Within DFT (r2SCAN), thortveitite-type In$_2$Si$_2$O$_7$ (+2% uniaxial strain along [001]) (remark: without LO-TO splitting) is found to have a highest zone-center phonon of 1146 cm-1. As measured, unstrained In2Si2O7 (C2/m) has a highest zone-centre phonon of 1175 cm⁻¹ (infrared spectroscopy).

tetragonal TaPd$_2$Al (space group P4/mmm, #123) (+2% biaxial strain in the (001) plane, other dimensions held) was studied in DFT (r2SCAN) (remark: without LO-TO splitting), where its highest zone-center phonon equals 272 cm-1.

Within DFT (PBEsol), tetragonal Ga$_3$BP$_4$ (space group P$\bar{4}$m2, #115) (+0.75% biaxial strain in the (001) plane) (remark: without LO-TO splitting) is found to have a highest zone-center phonon of 629 cm-1.

Within PET-MAD-S 1.6 (machine-learned potential), tetragonal AgAuCaGeTe$_4$ (space group I$\bar{4}$, #82) (remark: without LO-TO splitting) is found to have a highest zone-center phonon of 211 cm-1.

Within rigid-ion Morse (force field), Li2SnO3 (space group Cmmm) (+1.2% uniaxial strain along [100]) (remark: without LO-TO splitting) is found to have a highest zone-center phonon of 749 cm-1.

tetragonal Pd$_7$In (space group I4/mmm, #139) was studied in PET-OMAD-S (machine-learned potential) (remark: without LO-TO splitting), where its highest zone-center phonon equals 220 cm-1.

hexagonal Sc$_4$SnC$_2$Sb (space group P$\bar{6}$m2, #187) was studied in DFT (r2SCAN) (remark: without LO-TO splitting), where its highest zone-center phonon equals 548 cm-1.

tetragonal ZrPd$_2$Au (space group I4/mmm, #139) (at 10 GPa) was studied in EAM (force field) (remark: without LO-TO splitting), where its highest zone-center phonon equals 222 cm-1.

Na2AcBiSe4 (space group P2/m) was studied in DFT (r2SCAN) (remark: without LO-TO splitting), where its highest zone-center phonon equals 169 cm-1.

rhombohedral In$_3$N$_2$ (space group R$\bar{3}$m, #166) was studied in HSE06+D3(BJ) (remark: without LO-TO splitting), where its highest zone-center phonon equals 501 cm-1.

Within PET-OMat-S (machine-learned potential), tetragonal V$_3$Mo$_5$ (space group P4/mmm, #123) (at 8 GPa) (remark: without LO-TO splitting) is found to have a highest zone-center phonon of 310 cm-1.

Within DFT (PBEsol), trigonal GaSiCN (space group P3m1, #156) (remark: without LO-TO splitting) is found to have a highest zone-center phonon of 777 cm-1.

cubic TiFeCuIn (space group F$\bar{4}$3m, #216) was studied in DFT (PBEsol) (remark: not the ground state; without LO-TO splitting), where its highest zone-center phonon equals 235 cm-1.

monoclinic K$_2$ScSbTe$_3$S (space group Pm, #6) (+2.4% uniaxial strain along [001]) was studied in DFT (r2SCAN) (remark: without LO-TO splitting), where its highest zone-center phonon equals 248 cm-1.

tetragonal Ti$_3$Au (space group P4/mmm, #123) was studied in HSE12s (remark: without LO-TO splitting), where its highest zone-center phonon equals 269 cm-1.

tetragonal SrCaO$_2$ (space group I4$_1$/amd, #141) was studied in rigid-ion Morse (force field) (remark: without LO-TO splitting), where its highest zone-center phonon equals 478 cm-1.

Within DFT (PBEsol), cubic PtPd$_6$Au (space group Fm$\bar{3}$m, #225) (remark: without LO-TO splitting) is found to have a highest zone-center phonon of 228 cm-1.

trigonal MgHg$_2$SeTe$_2$ (space group P3m1, #156) was studied in DFT (PBEsol) (remark: without LO-TO splitting), where its highest zone-center phonon equals 255 cm-1.

tetragonal LuCu$_2$GaS$_4$ (space group I$\bar{4}$, #82) was studied in PET-OMat-S (machine-learned potential) (remark: without LO-TO splitting), where its highest zone-center phonon equals 326 cm-1.

trigonal ZrAs$_2$O$_6$F$_2$ (space group P$\bar{3}$m1, #164) (on the lattice of ZrP2O6F2) was studied in HSE06+D3 (remark: without LO-TO splitting), where its highest zone-center phonon equals 1114 cm-1.

Within MACE-MPA-0 (machine-learned potential), monoclinic InGa$_2$BSb$_4$ (space group Pm, #6) (+2% biaxial strain in the (001) plane) (remark: without LO-TO splitting) is found to have a highest zone-center phonon of 411 cm-1.

Within DFT (r2SCAN), monoclinic Cu$_2$NiSiO$_4$ (space group P2/m, #10) (+0.8% uniaxial strain along [001]) (remark: without LO-TO splitting) is found to have a highest zone-center phonon of 787 cm-1.

Within DFT (LDA), CuAu-ordered CuAlSe$_2$ (space group P$\bar{4}$m2, #115) (+1.6% uniaxial strain along [110], other dimensions held) (remark: without LO-TO splitting) is found to have a highest zone-center phonon of 376 cm-1.

tetragonal NbAu$_4$ (space group I4/m, #87) (-2.4% uniaxial strain along [001], other dimensions held) was studied in hybrid DFT (HSE06) (remark: without LO-TO splitting), where its highest zone-center phonon equals 173 cm-1.

Within MACE-MPA-0 (machine-learned potential), tetragonal BaPbO$_3$ (+2% biaxial strain in the (100) plane) (remark: without LO-TO splitting) is found to have a highest zone-center phonon of 580 cm-1.

Within DFT (PBEsol), Y2PdAg (space group P4/mmm) (remark: without LO-TO splitting) is found to have a highest zone-center phonon of 174 cm-1.

Within hybrid DFT (HSE06), trigonal CaLaCu$_2$As$_2$ (space group P$\bar{3}$m1, #164) (remark: without LO-TO splitting) is found to have a highest zone-center phonon of 227 cm-1.

Within DFT (PBEsol), orthorhombic Hf$_4$Nb$_4$ZnIn (space group Cmmm, #65) (remark: without LO-TO splitting) is found to have a highest zone-center phonon of 222 cm-1.

Within rVV10, TiNBr (space group R-3m) (-3% uniaxial strain along [11-20]) (remark: without LO-TO splitting) is found to have a highest zone-center phonon of 579 cm-1.

Within rVV10, rhombohedral CrSiTe$_3$ (space group R$\bar{3}$, #148) (remark: without LO-TO splitting) is found to have a highest zone-center phonon of 484 cm-1. As measured, it has a highest zone-centre phonon of 518 cm⁻¹ (at a low temperature, by Raman spectroscopy, on a single crystal).

Cs2SeF2Cl4 (space group I4/mmm) (+2.25% uniaxial strain along [110]) was studied in DFT (PBEsol) (remark: without LO-TO splitting), where its highest zone-center phonon equals 451 cm-1.

rhombohedral BaNiCu$_2$ (space group R3m, #160) was studied in DFT (r2SCAN) (remark: without LO-TO splitting), where its highest zone-center phonon equals 238 cm-1.